Calculated properties

orthorhombic Fe$_{4}$Co (Fmmm, no. 69), biaxially strained by +2% in the (001) plane
functional: GGA-PBEsol
volume: 11.3 Å³/atom

rhombohedral ZnS (zinc(II) sulfide) (R3m, no. 160)
functional: PET-MAD-S 1.6 (machine-learned potential)
volume: 19.6 Å³/atom
observed: ZnS (16-layer polytype, P63mc): volume 19.78 Å³/atom (diffraction)